When Y2Cu2O5 [C2/m] is calculated with SevenNet-0 (machine-learned potential), the E_f is -2.20 eV atom⁻¹. Measurements on Y2Cu2O5 (Pna21) find a formation enthalpy of -2210 kJ/mol (powder, 298.15 K).

When monoclinic ordered Sb2S0.5Te2.5 [#8] is calculated with rVV10, the E_f is -0.14 eV atom⁻¹.

When orthorhombic ordered Mg0.5Hg0.5Te [#31] is calculated with PBEsol, the E_f is -0.47 eV atom⁻¹.

We ran SCAN on monoclinic MgAgInSeS2 [#8] (remark: doubtful: it includes the strain energy of another functional's geometry) and found that its E_f is -0.86 eV atom⁻¹.

When tetragonal VWGe4 [#123] is calculated with PBEsol, the E_f is -0.14 eV atom⁻¹.

We ran PET-OMAD-S (machine-learned potential) on hexagonal SrZnSi [#194] and found that its E_f is -0.46 eV atom⁻¹.

When Cr2PdTe6 [P-31m] is calculated with MS-B86bl (remark: doubtful: it includes the strain energy of another functional's geometry), the E_f is -0.30 eV atom⁻¹.

We ran r²SCAN on monoclinic LuWO4 [#13] and found that its E_f is -2.88 eV atom⁻¹.

We ran PBEsol on Zr2TiC2 [C2/m] and found that its E_f is -0.78 eV atom⁻¹.

When tetragonal ordered PdGe0.5Si0.5 [#99] is calculated with PBEsol, the E_f is -0.51 eV atom⁻¹.

When tetragonal Mo8Cr [#139] is calculated with HSE06, the E_f is 0.15 eV atom⁻¹.

We ran MACE-MPA-0 (machine-learned potential) on cubic Hf3SnO8 [#215] and found that its E_f is -3.18 eV atom⁻¹.

We ran SevenNet-0 (machine-learned potential) on orthorhombic Nb2CN [#44] and found that its E_f is -0.55 eV atom⁻¹.

When tetragonal ordered Mg0.8Zn0.2Cu [#123] is calculated with PBEsol, the E_f is -0.07 eV atom⁻¹.

When rhombohedral Na3WO3F3 [#146] is calculated with PBEsol, the E_f is -2.51 eV atom⁻¹.

We ran vdW-DF3-opt2 on rhombohedral Hf2CSe [#160] (remark: doubtful: it includes the strain energy of another functional's geometry) and found that its E_f is -1.24 eV atom⁻¹.

When cubic diyttrium carbide [#227] is calculated with r²SCAN, the E_f is -0.46 eV atom⁻¹.

We ran PBEsol on orthorhombic Al4In2PSb5 [#39] and found that its E_f is -0.13 eV atom⁻¹.

We ran LDA on a nanosheet of hexagonal Ni2SnTe2 [#194] (number of layers: 1) and found that its E_f is -0.10 eV atom⁻¹.

When orthorhombic VCr2C2 [#36] is calculated with PET-OMat-S (machine-learned potential), the E_f is -0.28 eV atom⁻¹.

When a nanosheet of triclinic HgTeCl [#2] (number of layers: 1) is calculated with rVV10, the E_f is -0.26 eV atom⁻¹.

When trigonal Ba3FeNb2O9 [#164] is calculated with r²SCAN, the E_f is -2.98 eV atom⁻¹.

When tetragonal KRh2As2 [#139] is calculated with PET-OMat-S (machine-learned potential), the E_f is -0.61 eV atom⁻¹.

We ran HSE06 on monoclinic MoGaO3 [#15] (remark: not the ground state) and found that its E_f is -1.68 eV atom⁻¹.

We ran LDA on hexagonal SrIn5 [#191] (remark: doubtful: it includes the strain energy of another functional's geometry) and found that its E_f is -0.29 eV atom⁻¹.

When monoclinic HfZrTiSe6 [#8] is calculated with optPBE-vdW (remark: doubtful: it includes the strain energy of another functional's geometry), the E_f is -1.29 eV atom⁻¹.

When Rb2TlBr3 [Immm] is calculated with PBEsol, the E_f is -1.54 eV atom⁻¹.

We ran LDA on Sc6MnAs2 [P-62m] (remark: doubtful: it includes the strain energy of another functional's geometry) and found that its E_f is -0.75 eV atom⁻¹.

When monoclinic Nb2S3 [#12] is calculated with SCAN+rVV10 (remark: doubtful: it includes the strain energy of another functional's geometry), the E_f is -1.30 eV atom⁻¹.

When monoclinic Zr2HfTaC2N2 [#12] is calculated with PET-MAD-S 1.6 (machine-learned potential), the E_f is -1.43 eV atom⁻¹.

We ran OFR2 on rhombohedral TiVO3 [#161] (remark: not the ground state; doubtful: it includes the strain energy of another functional's geometry) and found that its E_f is -2.77 eV atom⁻¹.

We ran PBEsol on hexagonal Zr6NiGe2 [#189] and found that its E_f is -0.62 eV atom⁻¹.